## monoclinic La4SeS3At4 (Cm, No. 8)
LDA results
calculated bandgap energy: 2.1 eV

## tetragonal SrTiN2 (P4/nmm, No. 129)
PBEsol results
calculated bandgap energy: 0.7 eV
lab value: band gap 1.63 eV (polycrystal, optical absorption edge)

## monoclinic LaAlTa2O8 (P2/m, No. 10)
PBEsol results
calculated bandgap energy: 2.4 eV

## cubic LiHfCu4 (F-43m, No. 216)
BLYP results
calculated bandgap energy: 0.0 eV

## tetragonal ZnAl2SnBi4 (I-42m, No. 121)
HSE06 results
calculated bandgap energy: 0.0 eV

## cubic PtN2 (platinum dinitride) (Pa-3, No. 205)
HSE06 results
calculated bandgap energy: 2.4 eV

## rhombohedral In2PBi (R3m, No. 160), constrained to the In2PSb lattice
r2SCAN results
calculated bandgap energy: 0.0 eV

## orthorhombic Pb3Sn2Se5 (Immm, No. 71), constrained to the Pb3Sn2S5 lattice
PBEsol results
calculated bandgap energy: 0.0 eV

## CaHfNb2B8 (Immm)
BEEF-vdW results
calculated bandgap energy: 0.0 eV

## monoclinic Ga2SbB2P5 (Cm, No. 8)
r2SCANh+SOC results
remark: doubtful
calculated bandgap energy: 1.0 eV

## tetragonal cuprous mercuric iodide, +3% uniaxial deformation along [001], cell otherwise fixed
TM results
calculated bandgap energy: 0.7 eV
lab value: Cu2HgI4 (I-42m): band gap 1.96 eV (film, optical measurement)

## BaIrPdO6 (P312)
HSE06 results
calculated bandgap energy: 1.5 eV

## cubic MgCoSb (F-43m, No. 216)
HISS results
calculated bandgap energy: 0.0 eV

## monoclinic GaGe (Cm, No. 8)
HSE06 results
calculated bandgap energy: 0.0 eV

## SnGeO4 (Cmmm), +3% biaxial strain in the (001) plane, other dimensions held
evGW@r2SCAN results
calculated bandgap energy: 2.9 eV

## SrBi2S4 (R-3m)
M05 results
calculated bandgap energy: 2.8 eV

## stannite-type CZGeS, constrained to the Cu2ZnSnS4 lattice
HSE06 results
calculated bandgap energy: 1.4 eV
lab value: unstrained Cu2ZnGeS4 (stannite, I-42m): band gap 2.25 eV (300 K, direct)

## tetragonal Ba2AuO4 (I4/mmm, No. 139)
HSE06 results
calculated bandgap energy: 0.0 eV

## monoclinic LiAuP2 (C2/m, No. 12)
r2SCANh results
calculated bandgap energy: 0.8 eV

## monoclinic Rb2YScS4 (P2/m, No. 10)
r2SCAN results
calculated bandgap energy: 2.3 eV

## vacancy-ordered layered perovskite caesium bismuth bromide, +1.5% (0001) biaxial strain
GW (G0W0 from r2SCAN) results
calculated bandgap energy: 4.2 eV
lab value: unstrained Cs3Bi2Br9 (layered vacancy-ordered triple perovskite, P-3m1): optical gap 2.58 eV (powder, 300 K, diffuse reflectance)

## rhombohedral Si2GeSn (R3m, No. 160), pressure: 4 GPa
HSE06 results
calculated bandgap energy: 0.4 eV

## CrCuTe4 (P2/m), -1.5% biaxial strain in the (100) plane
HSEsol results
calculated bandgap energy: 0.0 eV

## monoclinic WMo (P21/m, No. 11)
HSE06 results
calculated bandgap energy: 0.0 eV